Formula & Symmetry & System & Method & Computed energy band gap [eV] & observed \\
\hline
zinc-blende silver monoiodide & - & - & HSE06 hybrid DFT & 2.5 & band gap = 2.8 eV (zincblende) \\
NaYMgWO6 & P21, monoclinic & - & an optimally tuned hybrid with spin-orbit coupling & 5.8 & - \\
ordered Hf0.25Ti0.75C & Cmmm, orthorhombic & - & r2SCAN meta-GGA & 0.0 & - \\
Ag2MgSiS4 & I-42m, tetragonal & - & HSE06 hybrid DFT & 2.7 & - \\
Cu8Mg16In7TaSe32 & P1, triclinic & - & HSE06 hybrid DFT & 0.5 & - \\
LaV3O9 & C2221, orthorhombic & - & HSEsol & 4.2 & - \\
Cs2Li2TiO4 & P-1, triclinic & - & HSE06 hybrid DFT & 5.6 & - \\
LiH2SeI & Pmma, orthorhombic & - & HSE06 hybrid DFT & 4.3 & - \\
half-Heusler TaRhSn & - & - & r2SCAN+rVV10 & 1.2 & - \\
zinc-blende carborundum & - & - & DD-r2SCANH & 2.6 & band gap = 2.2 eV (β (cubic, diamond-type)) \\
ordered Cd0.75Zn0.25Te & P-43m, cubic & - & DD-r2SCANH with spin-orbit coupling & 1.7 & - \\
Sr2Pd3As3 & Cmcm, orthorhombic & - & r2SCAN meta-GGA & 0.0 & - \\
LaGeSbO6 & P312, trigonal & - & HSE06 hybrid DFT & 5.6 & - \\
ordered Rb0.5K0.5Te & P-62m, hexagonal & - & HSE06 hybrid DFT & 1.2 & - \\
Nb3Sb2Te5 & I-43m, cubic & - & HSE06 hybrid DFT & 1.3 & - \\
Lu7Y8RuO16(O2)8 & Cm, monoclinic & - & HSE06 hybrid DFT & 2.9 & - \\
Ga4SnSb2Te & I-4 & - & r2SCAN meta-GGA & 0.3 & - \\
CuPdSe2 & Pmna, orthorhombic & - & r2SCAN meta-GGA & 0.0 & - \\
LiZn3Ga & Cmcm & - & r2SCAN meta-GGA & 0.0 & - \\
In4SnSe8 & P-4, tetragonal & - & HSE06 hybrid DFT & 1.5 & - \\
Sc2Ge3O9 & P63/mcm & - & DD-r2SCANH with spin-orbit coupling & 6.4 & - \\
Ga2AlN3 & Cmc21, orthorhombic & - & r2SCAN+rVV10 & 3.2 & Ga2AlN3 (alloy, P63mc): band gap = 4.09 eV (film, photoluminescence peak) \\
AgBi15V16O64 & I-4m2, tetragonal & non-spin-polarized & r2SCAN meta-GGA & 0.1 & - \\
ZrIrAl5 & P4/mmm, tetragonal & - & r2SCAN meta-GGA & 0.0 & - \\